Calculated properties

Within r2SCAN+rVV10, NaInSe2 (I-42d) is found to have a volume of 29.4 Å³ per atom. As measured, NaInSe2 (R-3m) has a volume of 23.79 Å³/atom (diffraction).

Within r2SCAN0, BaSi(PO4)2 (C2/m) is found to have a volume of 12.3 Å³ per atom.